Simulation summary

With GGA-PBEsol, we obtain for an atomically thin sheet of Li4OI2 (in-plane strain: +1.5%, biaxial) a strain energy per atom of 1.540 meV atom⁻¹ and an avg. in-plane σ_2D (tension > 0) of 0.844 N/m.
With GGA-PBEsol, we obtain for Zn7S4Se3 (R3m) a direction-averaged hole mass m_h (harmonic mean) of 0.357 mₑ.
Calculations on W3Mo2 (Fmmm) (+2% biaxial strain in the (001) plane, other dimensions held) with PET-OMat-S (machine-learned potential) yield a strain energy per atom of 23.99 meV atom⁻¹ and a mean in-plane stress σ_∥ (positive = tensile) of 11.40 GPa.
With PET-MAD-S 1.6 (machine-learned potential), we obtain for monoclinic Mg10TlAl (No. 5) a bulk modulus K of 40 GPa.
Calculations on In2PAs (R3m) (+3% uniaxial strain along [11-20], other dimensions held) with MACE-MPA-0 (machine-learned potential) yield a strain energy per atom of 7.461 meV atom⁻¹ and a tension-positive uniaxial stress of 2.759 GPa.
With MACE-MPA-0+D3(BJ) (machine-learned potential), we obtain for orthorhombic Sr3ZrTi2O9 (No. 65) ((001) biaxial strain, ε = -0.75%) a V/N of 12.7 Å³/atom.
Calculations on hexagonal Ca2PH (No. 187) (under an applied pressure of 6 GPa) with HSE06@PBE yield a calculated E_g of 2.26 eV.
With PET-OMat-S (machine-learned potential), we obtain for rhombohedral lithium aluminium oxide (LiAlO2) (No. 166) a V/N of 10.0 Å³/atom. Experiment gives LiAlO2 (P41212) a volume of 10.52 Å³/atom (diffraction).
Calculations on monoclinic Pt2CuAl5 (No. 6) ((010) biaxial strain, ε = +3%) with GGA-PBE yield a density of states N(E) averaged over approximately E_F ± 0.2 eV of 0.333 states/eV per atom.
With PET-OMat-S+D3(BJ) (machine-learned potential), we obtain for trigonal CdZnTe2 (No. 156) a lowest Γ-point phonon frequency excluding acoustic modes (imaginary reported as negative) of 29.18 cm^-1.
With PW91, we obtain for SrZrO3 (Amm2) (remark: doubtful: it includes the strain energy of another functional's geometry) a structural energy difference relative to the Pm-3m form of -4.44 meV atom⁻¹.
With revPBE+D3(BJ), we obtain for orthorhombic MgZnO2 (No. 31) a ΔE_f of -2.01 eV atom⁻¹.
Calculations on trigonal TiWN (No. 156) ([0001] axis strained uniaxially by +1.5%) with GGA-PBE yield an average strain perpendicular to the loading direction of -0.445 %.
Calculations on trigonal magnesium germanium nitride (MgGeN2) (No. 156) with LDA yield a C44 of 59.99 GPa, a Voigt-Reuss-Hill Poisson ratio ν_VRH of 0.270, a longitudinal wave speed c_L in a polycrystal of 7.486 km/s, an isotropic aggregate V_S of 4.204 km/s and a θ_D from the mean sound velocity of 613.8 K.
With GGA-PBEsol, we obtain for YC6 (Pm-3m) a density of states N(E) averaged over approximately E_F ± 0.2 eV of 0.220 states/eV per atom.
With GGA-PBEsol, we obtain for tetragonal Mg6AuCu (No. 123) a density of states N(E) averaged over approximately E_F ± 0.2 eV of 0.342 states/eV per atom.
Calculations on orthorhombic AgCo2Sn (No. 25) with r²SCAN yield a net magnetization of 0.88 Bohr magnetons per atom.
With HSE06, we obtain for tetragonal In2GaAlSb4 (No. 115) a calculated lowest direct band-gap energy E_dir of 0.376 eV.
Calculations on rhombohedral sodium bismuth disulfide (NaBiS2) (No. 166) (under an applied pressure of 4.5 GPa) with GGA-PBEsol yield an a of 3.929 Å, a unit cell dimension c of 19.32 Å, a density ρ of 5.710 g/cm^3 and a mean nearest-neighbor separation of 2.780 Å.
Calculations on rhombohedral Li2TaNbO6 (No. 148) (under an applied pressure of 5 GPa) with HSE06@PBE yield a calculated E_g of 4.84 eV.
Calculations on trigonal Mg2ZnO3 (No. 164) ((0001) biaxial strain, ε = +1.5%) with GW (G₀W₀@PBE) yield a calculated E_g of 4.88 eV.
With GGA-PBE, we obtain for hexagonal silicon(IV) oxide (SiO2) (No. 180) ((10-10) biaxial strain, ε = -2%) a strain energy per atom of 7.523 meV atom⁻¹ and a mean in-plane stress σ_∥ (positive = tensile) of -4.216 GPa.
With CHGNet 0.3.0 (machine-learned potential), we obtain for monoclinic Sc3AlN4 (No. 6) ([100] axis strained uniaxially by +3%) a V/N of 12.8 Å³/atom.
Calculations on MoAg (Cmmm) with r²SCAN yield an a of 3.377 Å, a unit-cell parameter b of 4.069 Å, a unit cell dimension c of 4.712 Å, a density ρ of 10.45 g/cm^3, a mean nearest-neighbor separation of 2.644 Å and a shortest Mo–X distance (X in the first shell) of 2.644 Å.
With GGA-PBEsol, we obtain for Eu2SnTiO6 (P4/mmm) a net magnetization of 1.37 Bohr magnetons per atom.
With GGA-PBE, we obtain for FeCo3S8 (R-3) (-1% biaxial strain in the (0001) plane) a density of states N(E) averaged over approximately E_F ± 0.4 eV of 0.467 states/eV per atom, a spin polarisation near the Fermi level of 51.97 %, a largest local magnetic moment (spin contribution) of 0.814 μB, a strain energy per atom of 2.152 meV atom⁻¹ and a mean in-plane stress σ_∥ (positive = tensile) of -2.519 GPa.
Calculations on monoclinic TiTa2W3 (No. 10) ((100) biaxial strain, ε = +2.4%) with r²SCAN yield a distance from tungsten to the furthest atom in its first coordination sphere of 3.268 Å and a strain along the (100) plane normal of -2.138 %.
Calculations on orthorhombic HfZrGe2O8 (No. 21) with GGA-PBEsol (remark: doubtful) yield a direction-averaged hole mass m_h (harmonic mean) of 4.569 mₑ.
Calculations on a sheet of TaSe2 with GGA-PBE yield a work function of 4.65 eV.
Calculations on tetragonal hafnium titanate (HfTiO4) (No. 113) ([100] axis strained uniaxially by +0.5%) with PET-OMAD-S (machine-learned potential) yield a strain energy per atom of 0.031 meV atom⁻¹ and a tension-positive uniaxial stress of 0.411 GPa.
With r²SCAN+D3(BJ), we obtain for HfMoS4 (Cm) a density of states N(E) averaged over approximately E_F ± 0.2 eV of 0.480 states/eV per atom.
Calculations on W3MoSe6Te2 (P3m1) (+1.5% biaxial strain in the (0001) plane) with HSE06@PBE yield a calculated E_g of 0.96 eV.